ordered MoS1.75Se0.25 (P3m1), -1% biaxial strain in the (0001) plane | GFN1-xTB (tight binding) (remark: doubtful: it relaxed to a cell whose proportions differ from the given one's by over 8%) | conduction-band effective mass 0.83 m_e
ordered In0.75Al0.25P (P-43m), -1.2% biaxial strain in the (001) plane | DFT-PBE | harmonic mean of the directional hole effective masses 0.207 m_e | E_strained − E_unstrained 2.184 meV atom⁻¹ | average in-plane normal stress (+ tensile, − compressive) -1.177 GPa
MoAsBr (R3m), at 2 GPa | GW (G0W0 from PBE) | theoretical minimum direct band gap 1.141 eV
KZn2Ga (F-43m) | PET-MAD-S 1.6 (machine-learned potential) | lowest optical phonon frequency at Γ (imaginary shown as negative) 54.90 1/cm
Ba2NbTiO6 (P4/mmm) | revPBE | density of states N(E) averaged over approximately EF ± 0.2 eV 0.218 states/eV per atom
cesium hexaiodostannate double perovskite, -1% uniaxial strain along [111] | HSE06@PBE | theoretical energy gap 0.9 eV
TaTiIr2 (P4/mmm) | DFT-PBEsol | V/N 15 A^3/atom
ordered AgAl0.5Ga0.5S2 (I-4) | MS2 | conduction-band effective mass 0.21 m_e
ordered LiZnP0.5As0.5 (R3m), +3.6% biaxial strain in the (0001) plane | DFT-PBE | cell length a 4.295 Å | lattice parameter c 20.01 Å | theoretical density 3.903 g/cm3 | average nearest-neighbour interatomic distance 2.519 Å | minimum first-shell coordination distance d_min of Zn 2.455 Å | first-shell Zn bond distance (max.) 3.015 Å
Ni3PtSi4 (Pm) | DFT-PBE | minimum first-shell coordination distance d_min of Si 2.261 Å | first-shell Si bond distance (max.) 2.783 Å
LiTaNCl (P-6m2) | WC | density of states N(E) averaged over approximately EF ± 0.2 eV 0.526 states/eV per atom
MoRu2Al (Fm-3m) | PET-OMat-S (machine-learned potential) | bulk modulus B0 237 GPa
tetragonal hafnia, -1.2% biaxial strain in the (001) plane | DFT (LDA) | theoretical minimum direct band gap 4.566 eV [expt.: unstrained HfO2 (monoclinic, P21/c): smallest direct gap 5.61 eV (powder, 300 K, diffuse reflectance)]
MnFePtNi (Pmm2), +2% biaxial strain in the (010) plane | DFT-PBE (remark: doubtful) | cell length a 2.780 Å | cell length b 3.501 Å | lattice parameter c 5.504 Å | theoretical density 11.30 g/cm3 | average nearest-neighbour interatomic distance 2.602 Å | minimum first-shell coordination distance d_min of Ni 2.573 Å
TaReS2Se2 (P-6m2) | PBE+D3(BJ) | V/N 19 A^3/atom
2H-zinc(II) selenide | SevenNet-l3i5 (machine-learned potential) | ΔE relative to the ZB phase 9.04 meV atom⁻¹
β-molybdenum digermanide (I4/mmm), -1% biaxial strain in the (001) plane | DFT-r2SCAN | V/N 15 A^3/atom [expt.: unstrained MoGe2 (Pnma): volume 15.65 Å³/atom (diffraction)]
Fe2PtNi9 (P4/mmm), +3% biaxial strain in the (001) plane | DFT-PBEsol | cell length a 3.638 Å | lattice parameter c 10.15 Å | theoretical density 10.32 g/cm3 | average nearest-neighbour interatomic distance 2.460 Å | minimum first-shell coordination distance d_min of Ni 2.436 Å | first-shell Ni bond distance (max.) 2.572 Å
Co3Au (Pm-3m), +1.5% uniaxial strain along [111] | optB88-vdW | magnetic moment per atom 1.2 Bohr magnetons per atom
Au3Sn3Si (Cm) | DFT-r2SCAN | density of states N(E) averaged over approximately EF ± 0.2 eV 0.333 states/eV per atom
InSn (Cmme), -4.5% biaxial strain in the (100) plane | PET-MAD-S 1.6 (machine-learned potential) | V/N 27 A^3/atom
CdSnF6 (R-3), +4.5% biaxial strain in the (0001) plane, other dimensions held | DFT-PBE (remark: without LO-TO splitting) | top zone-centre optical mode 573 1/cm
LuGa2AlO6 (R3) | MACE-MPA-0+D3(BJ) (machine-learned potential) | V/N 10 A^3/atom
Sr2SbNbO6 (P4/mmm) | MS2 | density of states N(E) averaged over approximately EF ± 0.2 eV 0.147 states/eV per atom
Ti2WNiSi4 (Pm) | PET-OMat-S (machine-learned potential) (remark: without LO-TO splitting) | top zone-centre optical mode 449 1/cm
CH (P-3m1), +3% shear strain between [11-20] and [1-100] | GW (G0W0 from PBE) | theoretical minimum direct band gap 5.589 eV
yttrium niobate (P-4m2) | GW (G0W0 from LDA) | theoretical energy gap 2.9 eV [expt.: YNbO4 (C2/c): optical gap 4.3 eV (luminescence excitation spectrum)]
SnCO4 (P4/nbm) | DFT-PBE | theoretical density 6.120 g/cm3 | average nearest-neighbour interatomic distance 1.559 Å | cell length a 5.118 Å | lattice parameter c 4.033 Å | mean Sn-site bond distance (CN = 8) 2.243 Å
Ga3P2As (P3m1) | PBEsol+D3(BJ) | theoretical minimum direct band gap 1.287 eV
zinc-blende indium(III) antimonide (F-43m) | DFT-PBE | V/N 37 A^3/atom [expt.: volume 33.98 Å³/atom (diffraction)]
Ca4As2S (P3m1) | LAK (remark: doubtful) | density of states N(E) averaged over approximately EF ± 0.2 eV 0.479 states/eV per atom
RbSn2As3O12 (R-3) | PBEsol+D3 (remark: doubtful) | harmonic mean of the directional hole effective masses 4.767 m_e